Computed values

compound & symmetry & system & theory & cell volume per atom [Å³/atom] & experiment \\
\hline
GdScO3 & No. 164 & superlattice with 4/4 periodicity & GGA-PBE & 12.8 & GdScO3 (Pnma): volume 12.47 Å³/atom (diffraction) \\
CoPtNi & No. 44 & - & PET-OMat-S (machine-learned potential) & 12.6 & - \\